Simulation summary

crystal & space group & system & experiment & theory & result \\
\hline
La$_{2}$MgNiO$_{6}$ & R$\bar{3}$ & - & - & Boltzmann equation in the hybrid HSE06 & HSE06 BTE fraction of phonon thermal conductivity arising from intermode tunneling at room temperature 13.95 %; ratio of maximum to minimum directional lattice thermal conductivity at room temperature from the Boltzmann transport equation with HSE06 1.23; smallest principal value of the HSE06 BTE lattice thermal conductivity tensor at room temperature 2.48 W/(m·K); mean phonon Γ/ω (HSE06, 300 K) 3.0 %; Tr(κ$_{ph}$)/3 at room temperature at the HSE06 level 2.67 W/(m·K) \\
MgCd$_{2}$O$_{3}$ & Cmcm & - & - & hybrid DFT (HSE06) & net magnetization 0.00 μB per atom \\
Sn$_{2}$Te$_{3}$ & R$\bar{3}$m & - & - & hybrid DFT (HSE06) & computed band-gap energy 0.00 eV \\
BiSbTe$_{3}$ & P2$_{1}$/m & - & - & hybrid DFT (HSE06) & computed direct band gap 0.66 eV \\
Ca$_{3}$Ti$_{2}$O$_{7}$ & Cmc2$_{1}$ & - & - & a fit to the RPA's screening (on r2SCAN's bands) & range-separation parameter of the model dielectric function 1.42 Å⁻¹ \\
RbBiSiS$_{4}$ & P2$_{1}$/c & - & - & DFT (r2SCAN) & bulk elastic modulus 18 GPa \\
Zn5Te4S & I-4 & temperature: 600, bands: hse06, carriers: electrons, doping: 19 & - & phonons at Γ and the response to a field (r2SCAN+rVV10) & static dielectric constant used in AMSET 10.2; effective energy of the polar optical phonons 29 meV \\
Ba$_{4}$Nb$_{25}$O$_{40}$ & P2/m & - & - & DFT-PBEsol & atomic volume 12.8 Å³/atom \\
rutile-type zirconia & - & - & ZrO2 (P21/c): volume = 11.70 Å³/atom (diffraction) & DFT (r2SCAN) & atomic volume 12.9 Å³/atom \\
LaInS$_{3}$ & Pnma & - & - & DD-RSH-CAM with spin-orbit coupling & computed band-gap energy 1.95 eV \\
MgGa$_{2}$SiN$_{4}$ & Pmn2$_{1}$ & temperature: 300, grain: 20 & - & r2SCAN+rVV10 & largest eigenvalue of κ$_{lat}$ (r2SCAN, phonon BTE, T = 300 K) 81.08 W/(m·K); direction-averaged phonon thermal conductivity of the isotopically pure crystal at room temperature from the Boltzmann transport equation with r2SCAN 80.03 W/(m·K); proportion of heat-carrying phonon scattering due to four-phonon interactions in an r2SCAN BTE calculation at room temperature 2.1 %; κ-weighted median phonon MFP (r2SCAN, BTE, 300 K) 439.9 nm; κ$_{ph}$,a (300 K, r2SCAN BTE) 81.08 W/(m·K); lattice thermal conductivity along the b axis at room temperature (BTE, r2SCAN) 70.86 W/(m·K) \\
Ti5Ru & P4/mmm & - & - & DFT (r2SCAN) & net magnetization 0.00 μB per atom \\
La$_{3}$Mg$_{4}$Si$_{4}$ (010) surface & Immm & - & - & DFT (r2SCAN) & γ$_{surf}$ 0.83 J m-2 \\
orthorhombic La$_{2}$TiO$_{5}$ & - & - & - & Boltzmann equation in r2SCAN & wave-like tunneling fraction of the lattice thermal conductivity at room temperature from the Boltzmann transport equation with r2SCAN 20.21 %; ratio of largest to smallest principal lattice thermal conductivity at room temperature from the phonon Boltzmann equation at the r²SCAN level 2.23; r2SCAN BTE phonon thermal conductivity κ$_{ph}$ in the direction of poorest heat conduction at room temperature 1.96 W/(m·K); average relative linewidth ⟨Γ/ω⟩ at room temperature from the r2SCAN phonon Boltzmann equation 4.53 %; average lattice thermal conductivity at room temperature (r2SCAN) 2.8 W/(m·K) \\
SrAg2GeSe4 & I222 & (100) surface & - & DFT (r2SCAN) & γ$_{surf}$ 0.31 J m-2 \\
tetragonal germanium dioxide & - & - & volume = 9.23 Å³/atom (diffraction) & r2SCAN+U & atomic volume 9.3 Å³/atom \\